Calculated properties

hexagonal ScZrAg₄Ga₂ (P6̄m2) by DFT-r2SCAN → phonon-limited in-plane resistivity ρab at room temperature 24.29 uOhm cm, c-axis electron-phonon resistivity at room temperature 112.3 uOhm cm, electron-phonon coupling strength λ 0.303, average distance an electron travels between collisions at room temperature 7.997 nm
tetragonal HfZrCN (I4₁md) by DFT-r2SCAN → phonon-limited in-plane resistivity ρab at room temperature 11.22 uOhm cm, c-axis electron-phonon resistivity at room temperature 18.21 uOhm cm, electron-phonon coupling strength λ 0.421, average distance an electron travels between collisions at room temperature 9.877 nm
hexagonal ScS (P6̄m2) by DFT-PBEsol → phonon-limited in-plane resistivity ρab at room temperature 49.35 uOhm cm, c-axis electron-phonon resistivity at room temperature 71.58 uOhm cm, electron-phonon coupling strength λ 0.694, average distance an electron travels between collisions at room temperature 2.006 nm; vs experiment: ScS (Fm-3m): resistivity 20 μΩ cm (300 K); ScS (rocksalt, Fm-3m): electron–phonon coupling constant 0.61 (ceramic, by McMillan's formula, specific heat with McMillan formula)
tetragonal SrMgZnAl₂ (I4̄m2), using the SrMgZnGa₂ cell parameters by DFT-r2SCAN → phonon-limited in-plane resistivity ρab at room temperature 14.15 uOhm cm, c-axis electron-phonon resistivity at room temperature 10.47 uOhm cm, electron-phonon coupling strength λ 0.330, average distance an electron travels between collisions at room temperature 11.45 nm
hexagonal Pd₂Cu₃In (P6̄2m), using the Au₂Cu₃In cell parameters by DFT-r2SCAN → phonon-limited in-plane resistivity ρab at room temperature 9.866 uOhm cm, c-axis electron-phonon resistivity at room temperature 9.348 uOhm cm, electron-phonon coupling strength λ 0.309, average distance an electron travels between collisions at room temperature 12.76 nm
tetragonal LaAg₄Al₂ (I4/mmm) by DFT-r2SCAN → phonon-limited in-plane resistivity ρab at room temperature 25.24 uOhm cm, c-axis electron-phonon resistivity at room temperature 19.84 uOhm cm, electron-phonon coupling strength λ 0.421, average distance an electron travels between collisions at room temperature 7.312 nm
trigonal ScAl₂Si₂ (P3̄m1) by DFT-r2SCAN → phonon-limited in-plane resistivity ρab at room temperature 10.74 uOhm cm, c-axis electron-phonon resistivity at room temperature 146.0 uOhm cm, electron-phonon coupling strength λ 0.258, average distance an electron travels between collisions at room temperature 11.17 nm
Hf2WSb (P4/mmm) by DFT-r2SCAN → phonon-limited in-plane resistivity ρab at room temperature 45.37 uOhm cm, c-axis electron-phonon resistivity at room temperature 22.18 uOhm cm, electron-phonon coupling strength λ 0.550, average distance an electron travels between collisions at room temperature 3.905 nm
Mg2Rh4ZnSi (P4/mmm) by DFT-r2SCAN → phonon-limited in-plane resistivity ρab at room temperature 4.705 uOhm cm, c-axis electron-phonon resistivity at room temperature 4.732 uOhm cm, electron-phonon coupling strength λ 0.139, average distance an electron travels between collisions at room temperature 25.59 nm
tetragonal VMo₂ (I4/mmm) by DFT-PBEsol → phonon-limited in-plane resistivity ρab at room temperature 4.660 uOhm cm, c-axis electron-phonon resistivity at room temperature 5.012 uOhm cm, electron-phonon coupling strength λ 0.265, average distance an electron travels between collisions at room temperature 16.36 nm
tetragonal PtAl (P4/nmm) by DFT-PBEsol → phonon-limited in-plane resistivity ρab at room temperature 7.567 uOhm cm, c-axis electron-phonon resistivity at room temperature 6.480 uOhm cm, electron-phonon coupling strength λ 0.341, average distance an electron travels between collisions at room temperature 16.89 nm; vs experiment: PtAl (cubic chiral B20 (FeSi type), P213): resistivity 51 μΩ cm (single crystal, 300 K, electrical transport)
tetragonal Pt₃Cu (P4/mmm) by DFT-r2SCAN → phonon-limited in-plane resistivity ρab at room temperature 11.55 uOhm cm, c-axis electron-phonon resistivity at room temperature 14.22 uOhm cm, electron-phonon coupling strength λ 0.504, average distance an electron travels between collisions at room temperature 5.816 nm
Sc4SnN2Se (P-6m2) by DFT-r2SCAN → phonon-limited in-plane resistivity ρab at room temperature 18.96 uOhm cm, electron-phonon coupling strength λ 0.278, average distance an electron travels between collisions at room temperature 7.276 nm
trigonal NbTi₂C₂N (P3m1), using the HfTi₂C₂N cell parameters by DFT-r2SCAN → phonon-limited in-plane resistivity ρab at room temperature 35.61 uOhm cm, c-axis electron-phonon resistivity at room temperature 60.06 uOhm cm, electron-phonon coupling strength λ 0.799, average distance an electron travels between collisions at room temperature 3.155 nm
ZrPtPdZn (I-4m2) by DFT-PBEsol (remark: doubtful) → phonon-limited in-plane resistivity ρab at room temperature 36.81 uOhm cm, c-axis electron-phonon resistivity at room temperature 113.2 uOhm cm, electron-phonon coupling strength λ 0.232, average distance an electron travels between collisions at room temperature 12.45 nm
SrAuSi3 (I4mm) by DFT-r2SCAN → phonon-limited in-plane resistivity ρab at room temperature 17.03 uOhm cm, c-axis electron-phonon resistivity at room temperature 79.75 uOhm cm, electron-phonon coupling strength λ 0.506, average distance an electron travels between collisions at room temperature 8.577 nm